Computed values

DD-RSH-CAM gives gamma-InSe (shear strain of +4.5% between the [1-100] and [0001] directions) a calculated energy band gap of 1.46 eV. As measured, unstrained InSe (layered bulk crystal, polytype not specified, R3m) has a band gap of 1.35 eV (optical transmission).